Calculated properties

According to DFT (r2SCAN), N5O2Zr5 (C2/m, #12) (remark: metallic, and in good metals electrons carry most of the heat) has an electronic heat conductivity λ_e at room temperature by the Wiedemann–Franz–Lorenz law of 13 W/m-K, a bulk-to-shear modulus ratio of 1.87, a longitudinal wave velocity of 7.97 km s⁻¹, a transverse sound velocity of 4.45 km s⁻¹, an average acoustic velocity of 4.96 km s⁻¹, a Debye temp. of 645 K and a minimum phonon thermal conductivity of 1.8 W/m-K. According to DFT (r2SCAN), Al2CaPtZn (I4mm, #107) (remark: metallic, and in good metals electrons carry most of the heat) has an electronic heat conductivity λ_e at room temperature by the Wiedemann–Franz–Lorenz law of 51 W/m-K, a bulk-to-shear modulus ratio of 2.54, a longitudinal wave velocity of 4.51 km s⁻¹, a transverse sound velocity of 2.29 km s⁻¹, an average acoustic velocity of 2.57 km s⁻¹, a Debye temp. of 286 K and a minimum phonon thermal conductivity of 0.71 W/m-K. According to DFT (r2SCAN), Ag3Mg3Pd2 (P-62m, #189) (remark: metallic, and in good metals electrons carry most of the heat) has an electronic heat conductivity λ_e at room temperature by the Wiedemann–Franz–Lorenz law of 120 W/m-K, a bulk-to-shear modulus ratio of 2.88, a longitudinal wave velocity of 4.12 km s⁻¹, a transverse sound velocity of 2.01 km s⁻¹, an average acoustic velocity of 2.26 km s⁻¹, a Debye temp. of 260 K and a minimum phonon thermal conductivity of 0.68 W/m-K. At the DFT (r2SCAN) level, Pt2Te (P6_3/mmc, #194) (remark: metallic, and in good metals electrons carry most of the heat) shows an electronic heat conductivity λ_e at room temperature by the Wiedemann–Franz–Lorenz law of 48 W/m-K, a bulk-to-shear modulus ratio of 3.49, a longitudinal wave velocity of 3.92 km s⁻¹, a transverse sound velocity of 1.78 km s⁻¹, an average acoustic velocity of 2.01 km s⁻¹, a Debye temp. of 222 K and a minimum phonon thermal conductivity of 0.57 W/m-K. According to DFT (r2SCAN), L12 NbZn3 (Pm-3m) (remark: metallic, and in good metals electrons carry most of the heat) has an electronic heat conductivity λ_e at room temperature by the Wiedemann–Franz–Lorenz law of 62 W/m-K, a bulk-to-shear modulus ratio of 1.69, a longitudinal wave velocity of 5.50 km s⁻¹, a transverse sound velocity of 3.16 km s⁻¹, an average acoustic velocity of 3.51 km s⁻¹, a Debye temp. of 426 K and a minimum phonon thermal conductivity of 1.1 W/m-K. At the DFT (r2SCAN) level, AuSiSr (P-6m2, #187) (remark: metallic, and in good metals electrons carry most of the heat) shows an electronic heat conductivity λ_e at room temperature by the Wiedemann–Franz–Lorenz law of 33 W/m-K, a bulk-to-shear modulus ratio of 2.15, a longitudinal wave velocity of 3.95 km s⁻¹, a transverse sound velocity of 2.12 km s⁻¹, an average acoustic velocity of 2.36 km s⁻¹, a Debye temp. of 242 K and a minimum phonon thermal conductivity of 0.54 W/m-K. At the DFT (r2SCAN) level, ThCr2Si2-type As2BaRu2 (remark: metallic, and in good metals electrons carry most of the heat) shows an electronic heat conductivity λ_e at room temperature by the Wiedemann–Franz–Lorenz law of 26 W/m-K, a bulk-to-shear modulus ratio of 2.04, a longitudinal wave velocity of 4.31 km s⁻¹, a transverse sound velocity of 2.35 km s⁻¹, an average acoustic velocity of 2.62 km s⁻¹, a Debye temp. of 281 K and a minimum phonon thermal conductivity of 0.65 W/m-K. Experimentally, it has a Debye temperature of 271 K (ThCr2Si2-type tetragonal, ceramic, calorimetric, low-temperature heat capacity). At the DFT (r2SCAN) level, BC2Y2 (I4/mmm, #139) (remark: metallic, and in good metals electrons carry most of the heat) shows an electronic heat conductivity λ_e at room temperature by the Wiedemann–Franz–Lorenz law of 25 W/m-K, a bulk-to-shear modulus ratio of 2.90, a longitudinal wave velocity of 6.03 km s⁻¹, a transverse sound velocity of 2.93 km s⁻¹, an average acoustic velocity of 3.29 km s⁻¹, a Debye temp. of 402 K and a minimum phonon thermal conductivity of 1.1 W/m-K. According to DFT (r2SCAN), La2CuGa (Pmmn) (remark: metallic, and in good metals electrons carry most of the heat) has an electronic heat conductivity λ_e at room temperature by the Wiedemann–Franz–Lorenz law of 5.6 W/m-K, a bulk-to-shear modulus ratio of 2.54, a longitudinal wave velocity of 3.08 km s⁻¹, a transverse sound velocity of 1.57 km s⁻¹, an average acoustic velocity of 1.76 km s⁻¹, a Debye temp. of 179 K and a minimum phonon thermal conductivity of 0.41 W/m-K. At the DFT (r2SCAN) level, Ga2PtRu (P4/mmm, #123) (remark: metallic, and in good metals electrons carry most of the heat) shows an electronic heat conductivity λ_e at room temperature by the Wiedemann–Franz–Lorenz law of 53 W/m-K, a bulk-to-shear modulus ratio of 3.23, a longitudinal wave velocity of 4.83 km s⁻¹, a transverse sound velocity of 2.26 km s⁻¹, an average acoustic velocity of 2.54 km s⁻¹, a Debye temp. of 314 K and a minimum phonon thermal conductivity of 0.89 W/m-K. According to DFT (r2SCAN), Al5Ni4Rh (P4/mmm, #123) (remark: metallic, and in good metals electrons carry most of the heat) has an electronic heat conductivity λ_e at room temperature by the Wiedemann–Franz–Lorenz law of 89 W/m-K, a bulk-to-shear modulus ratio of 2.07, a longitudinal wave velocity of 6.82 km s⁻¹, a transverse sound velocity of 3.70 km s⁻¹, an average acoustic velocity of 4.13 km s⁻¹, a Debye temp. of 536 K and a minimum phonon thermal conductivity of 1.5 W/m-K. According to r2SCAN+rVV10, AgBa2Cu (R3m, #160) (remark: metallic, and in good metals electrons carry most of the heat) has a charge-carrier thermal conductivity LσT at room temperature calculated with r²SCAN of 25 W/m-K, a bulk-to-shear modulus ratio of 2.43, a longitudinal wave velocity of 2.42 km s⁻¹, a transverse sound velocity of 1.25 km s⁻¹, an average acoustic velocity of 1.40 km s⁻¹, a Debye temp. of 124 K and a minimum phonon thermal conductivity of 0.24 W/m-K.